In the lab, SnSe2 (P-3m1) shows a band gap of 1.03 eV (n-type). Calculations on SnSe2 [Fd-3m] with rev-vdW-DF2 (remark: doubtful: the gap is so narrow that the bands may be crossed or inverted) yield a calculated bandgap energy of 0.11 eV.
Calculations on GeSbSe₃ [R3m, rhombohedral] (constrained to the GeSbTe₃ lattice) with HSE yield a calculated bandgap energy of 0.00 eV.
Calculations on Sr2CdO3 [P-3m1] with HSE yield a calculated bandgap energy of 3.57 eV.
Calculations on GaAlB₂N₄ [R3m, rhombohedral] (+2% (0001) biaxial strain, out-of-plane dimension fixed) with HSE yield a calculated bandgap energy of 4.14 eV.
With GGA-PBEsol, we obtain for Be3ZnSe4 [P-43m] (at 10 GPa) a calculated bandgap energy of 2.34 eV.
Calculations on ordered Ta₀.₅Nb₀.₅Mo₄ [Cmmm, orthorhombic] (biaxially strained by +1% in the (001) plane) with BEEF-vdW yield a calculated bandgap energy of 0.00 eV.
Calculations on IrIn₆ [P4/mmm, tetragonal] (+3% (110) biaxial strain, out-of-plane dimension fixed) with HSE yield a calculated bandgap energy of 0.00 eV.
Calculations on AuZnGe [F4̄3m, cubic] with vdW-DF3-opt1 yield a calculated bandgap energy of 0.00 eV.
Calculations on MgInAl [Imma, orthorhombic] with r²SCAN yield a calculated bandgap energy of 0.00 eV.
As measured, GaS (3-layer polytype, R-3m) has a band gap of 2.55 eV (film, room-temperature photoluminescence). With revPBE0, we obtain for GaS [R3̄m, rhombohedral] (-3% axial strain along [112̄0] at fixed cross-section) a calculated bandgap energy of 3.12 eV.
Calculations on Ta2W3Nb2 [R-3m] with HSE yield a calculated bandgap energy of 0.00 eV.
With revPBE0, we obtain for Ba₄PI₄Br [C2/m, monoclinic] (biaxially strained by -1.6% in the (100) plane) a calculated bandgap energy of 3.12 eV.